Calculated properties

PBEsol predicts that MoRu3Ni2 in Amm2 has a cell volume per atom of 12.8 Å³/atom.
SCAN+rVV10 gives AgLuTe2 in P-3m1 a cell volume per atom of 27.1 Å³/atom.
PBEsol gives MoRu3Al2 in P4/mmm a cell volume per atom of 13.6 Å³/atom.
PBEsol predicts that La2Sc2HfZrPt4 in C222 has a cell volume per atom of 22.4 Å³/atom.
PBEsol predicts that Hf2RuPdBi2 in I-42d has a cell volume per atom of 21.6 Å³/atom.
PBEsol gives NaHgF3 in R3c a cell volume per atom of 15.0 Å³/atom.
PET-OMAD-S (machine-learned potential) predicts that Au2C3Se3 in P-1 has a cell volume per atom of 19.1 Å³/atom.
SOGGA11 predicts that Sr4Ga2SiGeN2 in Pm has a cell volume per atom of 24.6 Å³/atom.
WC gives CdBeZnHgTe4 in I-4 a cell volume per atom of 29.3 Å³/atom.
PET-OMAD-S (machine-learned potential) predicts that Be8Hf3Zr in Fmmm has a cell volume per atom of 13.0 Å³/atom.
rev-vdW-DF2 gives Ti2F3Br3 in Amm2 a cell volume per atom of 22.9 Å³/atom.
PET-OMAD-S+D3(BJ) (machine-learned potential) gives Cs4MgAsP in R3m a cell volume per atom of 42.4 Å³/atom.
HSE06+D3 predicts that Mg3H4Si2O9 in P31m has a cell volume per atom of 9.8 Å³/atom. In the lab, it shows a volume of 9.90 Å³/atom (diffraction).
r2SCAN gives Ti2RuB2 in P4/mbm a cell volume per atom of 10.9 Å³/atom.
r2SCAN gives CsRbTlSb in Imm2 a cell volume per atom of 43.8 Å³/atom.
CHGNet 0.3.0 (machine-learned potential) gives RbCaCl3 in I4/mcm a cell volume per atom of 31.3 Å³/atom.